Simulation summary

Q: What does PBEsol give for CdAg (Pm-3m, no. 221)?
A: The density of states N(E) averaged over approximately EF ± 0.2 eV is 0.249 states/eV per atom, the Fermi-surface average of vF is 14.60 10⁵ m/s, the Hill shear modulus is 21.42 GPa, the modulus of elasticity (Hill average) is 59.97 GPa, the stiffness matrix element C11 is 103.8 GPa and the stiffness matrix element C12 is 98.22 GPa.

Task: estimate the PET-OMat-S (machine-learned potential) result for Mn3FeCo12 (P4/mmm, no. 123).
Answer: formation enthalpy 0.04 eV atom⁻¹

Q: What does r2SCAN give for Nb2Ti6Si7Ge (Pmmm, no. 47) (applied [100]–[010] shear of +1.5%)?
A: The calculated band gap Eg is 0.00 eV.

Q: What does PBEsol give for Pb2TaSnO6 (Fm-3m, no. 225)?
A: The average volume per atom is 13.6 Å3/atom.

Q: What does PET-OMat-S (machine-learned potential) give for TaNbCo4 (P-6m2, no. 187) (+2% equibiaxial strain in (0001))?
A: The strain energy is 12.26 meV/atom and the mean in-plane normal stress in the tension-positive convention is 7.399 GPa.

Task: estimate the PBEsol result for NiVAs2 (Pmn21) (+0.8% uniaxial strain along [100]).
Answer: average volume per atom 14.4 Å3/atom

Task: estimate the PBEsol result for CaAl2ZrO6 (P4/mmm, no. 123).
Answer: mass density 4.805 g/cm3, mean nearest-neighbour distance 1.967 Å, lattice parameter along the a axis 3.640 Å, lattice constant c 7.338 Å and average Ca-site bond length (12 nearest neighbors) 2.683 Å

Q: What does LDA give for Sn3PbSe2Te2 (I4/mmm, no. 139) (+3% equibiaxial strain in (001)) (remark: doubtful: the k-mesh, or the interpolation on it, may be too coarse)?
A: The lattice constant c is 12.17 Å, the mean nearest-neighbour distance is 3.034 Å and the min. Se–1NN distance is 3.042 Å.

Task: estimate the PET-MAD-S 1.6+D3(BJ) (machine-learned potential) result for Al3PAsSb (Imm2, no. 44).
Answer: average volume per atom 23.8 Å3/atom

Q: What does LDA give for La2O2Se (P-3m1, no. 164)?
A: The mean high-frequency relative permittivity is 5.727, the directionally averaged long-wavelength refractive index is 2.393 and the linear birefringence (e-ray index minus o-ray index) is 0.019.

Task: estimate the rev-vdW-DF2 result for SnGe3S2Se2 (Pm, no. 6) (uniaxial [010] strain of -1.2%).
Answer: calculated band gap Eg 0.74 eV

Q: What does PBE give for Cu2InAlO4 (P-3m1, no. 164) (uniaxial [1-100] strain of +1.2%) (remark: without LO-TO splitting)?
A: The maximum zone-center phonon frequency (no LO-TO splitting) is 717 cm^-1.

Task: estimate the PBE result for ScIn3O6 (P-3m1, no. 164) (uniaxial [11-20] strain of -0.8%).
Answer: strain energy 0.351 meV/atom and longitudinal stress in uniaxial tension (+) or compression (−) -0.955 GPa

Q: What does MACE-MPA-0 (machine-learned potential) give for RhB (P63/mmc)?
A: The average volume per atom is 10.2 Å3/atom.

Q: What does PBEsol give for TaNiSi (F-43m, no. 216) (remark: without LO-TO splitting)?
A: The maximum zone-center phonon frequency (no LO-TO splitting) is 310 cm^-1.

Q: What does r2SCAN give for Rb2IrF6 (P-3m1, no. 164)?
A: The average volume per atom is 16.3 Å3/atom.
As measured, it has a volume of 16.45 Å³/atom (296 K, diffraction).